Calculated properties

Formula & Symmetry & Case & measured & Functional & Remark & Result \\
\hline
tetragonal CuY2O4 & I4/mmm, tetragonal & - & a = 3.86, c = 11.72 Å (powder, X-ray diffraction) & DFT (PBEsol) & - & density 6.001 g/cm³; mean distance to the nearest neighbour 2.091 Å; lattice constant a 3.823 Å; lattice constant c 11.56 Å; mean distance from the Y site to its 8 nearest neighbours 2.409 Å \\
tetragonal Sn3AlSc12 & P4/mmm, tetragonal & - & - & r2SCAN meta-GGA & - & density 4.222 g/cm³; mean distance to the nearest neighbour 3.151 Å; lattice constant a 4.487 Å; lattice constant c 18.02 Å; mean distance from the Sc site to its 12 nearest neighbours 3.177 Å \\
CsPo & F-43m & - & - & r2SCAN meta-GGA & - & density 3.209 g/cm³; mean distance to the nearest neighbour 3.859 Å; lattice constant a 8.911 Å; shortest distance from Cs to another atom 3.859 Å \\
tetragonal CsBH2F2 & P-4m2, tetragonal & Pmm2-ordered, unlike-pair fraction 67% & - & HSE06 hybrid DFT & - & density 2.788 g/cm³; mean distance to the nearest neighbour 1.615 Å; lattice constant a 5.374 Å; lattice constant c 7.577 Å \\
Sn2WSe4Te2 & P3m1 & - & - & r²SCAN+rVV10 & - & density 6.913 g/cm³; mean distance to the nearest neighbour 2.747 Å; lattice constant a 3.696 Å; lattice constant c 20.14 Å; mean distance from the W site to its 6 nearest neighbours 2.757 Å \\
ScI3 & Cmcm & - & ScI3 (R-3): density 4.7 g/cm³ & HSE06+D3 & - & density 4.390 g/cm³; mean distance to the nearest neighbour 2.902 Å; lattice constant a 3.788 Å; lattice constant b 14.16 Å; lattice constant c 12.01 Å; shortest distance from Sc to another atom 2.901 Å \\
orthorhombic SnSr2P2 & Immm, orthorhombic & - & - & r2SCAN meta-GGA & - & density 4.589 g/cm³; mean distance to the nearest neighbour 2.788 Å; lattice constant a 4.429 Å; lattice constant b 6.342 Å; lattice constant c 9.171 Å; mean distance from the P site to its 9 nearest neighbours 3.068 Å \\
monoclinic HgLi2GeTe2S2 & C2, monoclinic & - & - & DFT (PBEsol) & - & density 4.946 g/cm³; mean distance to the nearest neighbour 2.433 Å; lattice constant a 8.510 Å; lattice constant b 11.24 Å; lattice constant c 5.878 Å; β of the conventional cell 133.6 ° \\
orthorhombic NbZrAl4O10 & Amm2, orthorhombic & - & - & r2SCAN meta-GGA & - & density 4.278 g/cm³; mean distance to the nearest neighbour 1.876 Å; lattice constant a 10.19 Å; lattice constant b 3.629 Å; lattice constant c 9.493 Å; mean distance from the Nb site to its 6 nearest neighbours 2.056 Å \\
orthorhombic Rh2Ru2WNb & Imm2, orthorhombic & - & - & r2SCAN meta-GGA & - & density 12.58 g/cm³; mean distance to the nearest neighbour 2.643 Å; lattice constant a 4.979 Å; lattice constant b 5.048 Å; lattice constant c 7.194 Å; mean distance from the Rh site to its 6 nearest neighbours 2.525 Å \\
PtS2 & P63mc & - & PtS2 (hexagonal, P-3m1): density 7.66 g/cm³ (powder) & r²SCAN+rVV10 & - & density 7.424 g/cm³; mean distance to the nearest neighbour 2.388 Å; lattice constant a 3.540 Å; lattice constant c 10.68 Å; mean distance from the Pt site to its 6 nearest neighbours 2.389 Å \\
monoclinic Ta3Si5Ge & C2, monoclinic & - & - & r2SCAN meta-GGA & - & density 9.505 g/cm³; mean distance to the nearest neighbour 2.565 Å; lattice constant a 4.808 Å; lattice constant b 8.340 Å; lattice constant c 6.586 Å; β of the conventional cell 90.10 ° \\
NaIn2LaP2 & P-3m1 & - & - & r2SCAN meta-GGA & - & density 5.427 g/cm³; mean distance to the nearest neighbour 2.962 Å; lattice constant a 4.877 Å; lattice constant c 6.736 Å; mean distance from the In site to its 7 nearest neighbours 2.950 Å \\
cubic Zn2Pu & Fd-3m, cubic & - & density 10.54 g/cm³ (Cu2Mg type, X-ray density), a = 7.76 Å (Cu2Mg type, Pu-rich limit) & DFT (PBEsol) & - & density 11.66 g/cm³; mean distance to the nearest neighbour 2.816 Å; lattice constant a 7.531 Å; mean distance from the Zn site to its 6 nearest neighbours 2.662 Å \\
tetragonal W2TaHfGe2 & P4mm, tetragonal & - & - & r2SCAN meta-GGA & - & density 14.37 g/cm³; mean distance to the nearest neighbour 2.670 Å; lattice constant a 3.761 Å; lattice constant c 7.127 Å; mean distance from the W site to its 8 nearest neighbours 2.686 Å \\
Cu2CoTiSe4 & I-42m & - & - & r2SCAN meta-GGA & - & density 5.278 g/cm³; mean distance to the nearest neighbour 2.409 Å; lattice constant a 5.614 Å; lattice constant c 10.98 Å; mean distance from the Ti site to its 4 nearest neighbours 2.428 Å \\
NaCl-type indium phosphide & - & +0.8% [110] uniaxial strain & unstrained InP (F-43m): density 4.79 g/cm³ (theoretical density) & r2SCAN meta-GGA & - & density 5.815 g/cm³; mean distance to the nearest neighbour 2.744 Å; shortest distance from In to its first shell of neighbours 2.744 Å; longest distance from In to its first shell of neighbours 2.754 Å; mean transverse strain -0.206 % \\
rhombohedral NiFeLa2O6 & R-3, rhombohedral & - & - & r2SCAN meta-GGA & doubtful: the run may have ended in a false, metastable or unconverged electronic or spin state & density 7.102 g/cm³; mean distance to the nearest neighbour 2.014 Å; lattice constant a 5.484 Å; lattice constant c 13.15 Å; mean distance from the Ni site to its 6 nearest neighbours 2.005 Å \\
tetragonal Zn3Cu4 & I4/mmm, tetragonal & - & - & r2SCAN meta-GGA & - & density 8.595 g/cm³; mean distance to the nearest neighbour 2.503 Å; lattice constant a 2.951 Å; lattice constant c 19.98 Å; mean distance from the Cu site to its 13 nearest neighbours 2.659 Å \\
rhombohedral GaZnSbS & R3m, rhombohedral & - & - & HSE06 hybrid DFT & - & density 4.853 g/cm³; mean distance to the nearest neighbour 2.440 Å; lattice constant a 4.141 Å; lattice constant c 19.97 Å; mean distance from the Zn site to its 4 nearest neighbours 2.532 Å \\
Mg2Pb2S3Se & Cmm2 & - & - & DFT (PBEsol) & - & density 4.571 g/cm³; mean distance to the nearest neighbour 2.570 Å; lattice constant a 8.408 Å; lattice constant b 8.707 Å; lattice constant c 6.334 Å; mean distance from the Pb site to its 4 nearest neighbours 2.843 Å \\
BaNdPt4 & F-43m & - & - & DFT (PBEsol) & - & density 14.99 g/cm³; mean distance to the nearest neighbour 2.902 Å; lattice constant a 7.777 Å; mean distance from the Nd site to its 16 nearest neighbours 3.259 Å \\
SnTeS4 & P-1 & P-1 order with 58% unlike pairs & - & HSE06+D3 & - & density 4.234 g/cm³; mean distance to the nearest neighbour 2.550 Å; lattice constant a 8.335 Å; lattice constant b 8.389 Å; lattice constant c 9.866 Å \\
rhombohedral Hf2WVC4 & R-3m, rhombohedral & - & - & r2SCAN meta-GGA & - & density 12.12 g/cm³; mean distance to the nearest neighbour 2.194 Å; lattice constant a 3.137 Å; lattice constant c 30.84 Å; mean distance from the Hf site to its 6 nearest neighbours 2.270 Å \\